First-principles data

Cd2SSe (P3m1), [0001] axis strained uniaxially by -0.75%; DFT (PBE); cell volume per atom 27.8 Å³/atom
hcp rhodium; DFT (PBE); cell volume per atom 14.2 Å³/atom; vs experimental value: Rh (Fm-3m): volume 13.75 Å³/atom (diffraction)
Li2O11Ta4 (R-3c); DFT (PBEsol); cell volume per atom 12.0 Å³/atom
ferric chloride (Pm-3m), at 2 GPa; SevenNet-0 (machine-learned potential); cell volume per atom 23.2 Å³/atom; vs experimental value: FeCl3 (R-3) at ambient pressure: volume 23.04 Å³/atom (diffraction)
WSeTe (P-6m2); PBE+D3(BJ); cell volume per atom 22.0 Å³/atom
tin(IV) iodide (P2/c); vdW-DF-cx; cell volume per atom 37.3 Å³/atom; vs experimental value: SnI4 (Pa-3): volume 46.07 Å³/atom (diffraction)
β-MoSi2 (P6222); DFT (r2SCAN); cell volume per atom 13.3 Å³/atom; vs experimental value: MoSi2 (I4/mmm): volume 13.42 Å³/atom (diffraction)
AgCu5Sn2 (Pm); DFT (PBE); cell volume per atom 15.5 Å³/atom